Formula & Space group & Case & Functional & Remark & Result & experiment \\
\hline
Zr2HfSe6 & Immm, orthorhombic & - & DFT-PBE & - & ΔEf -1.00 eV per atom & - \\
AlNaK2As2 & Ibam, orthorhombic & - & HSE06@PBE & - & calculated direct gap Eg,dir 1.886 eV & - \\
TiSi4C5 & R3m, rhombohedral & - & PET-MAD-S 1.6+D3(BJ) (machine-learned potential) & without LO-TO splitting & maximum zone-center phonon frequency (no LO-TO splitting) 903 cm^-1 & - \\
CaPdCl6 & R-3 & - & DFT-PBE & doubtful & εs 8.7 & - \\
Heusler ZrCo2Sn & Fm-3m & - & MACE-MPA-0 (machine-learned potential) & - & GH 63.12 GPa; Young's modulus (Voigt–Reuss–Hill average) 166.6 GPa; c11 199.8 GPa; c12 131.0 GPa; c44 94.69 GPa; ν (Hill average) 0.320 & - \\
ordered W0.5Mo0.5Se2 & Pmma, orthorhombic & (100) plane strained biaxially by +3%, remaining dimensions unchanged & PBE+D3(BJ) & - & calculated direct gap Eg,dir 1.190 eV & unstrained W0.5Mo0.5Se2 (alloy, P63/mmc): smallest direct gap 1.6 eV (80 K, reflectance) \\
CdGeNSb & P3m1, trigonal & constrained to the CdTiNSb lattice & WC & doubtful & DOS near EF (about ±0.2 eV) 0.061 states/eV per atom & - \\
Hf8Al4CN3 & P-3m1 & +4.5% biaxial strain in the (0001) plane, other dimensions held & DFT-PBEsol & - & average nearest-neighbour interatomic distance 2.461 Å; shortest Hf–X distance (X in the first shell) 2.271 Å; first-shell Hf bond distance (max.) 2.286 Å & - \\
ordered Sn0.5Si0.5O2 & P21, monoclinic & (010) in-plane biaxial strain of -1% & DFT-PBEsol & - & average volume per atom 14.4 A^3/atom & - \\
NbMoS4 & P-6m2, hexagonal & (0001) in-plane biaxial strain of +2.4% & rev-vdW-DF2 & without LO-TO splitting & maximum zone-center phonon frequency (no LO-TO splitting) 418 cm^-1 & - \\
ZrTiO4 & I41/amd & +1% biaxial strain in the (100) plane & DFT (LDA) & - & me* 1.22 m_e & - \\
wurtzite indium(III) antimonide & - & (0001) in-plane biaxial strain of -0.5% & DFT (LDA) & - & average volume per atom 33.7 A^3/atom & unstrained InSb (F-43m): volume 33.98 Å³/atom (diffraction) \\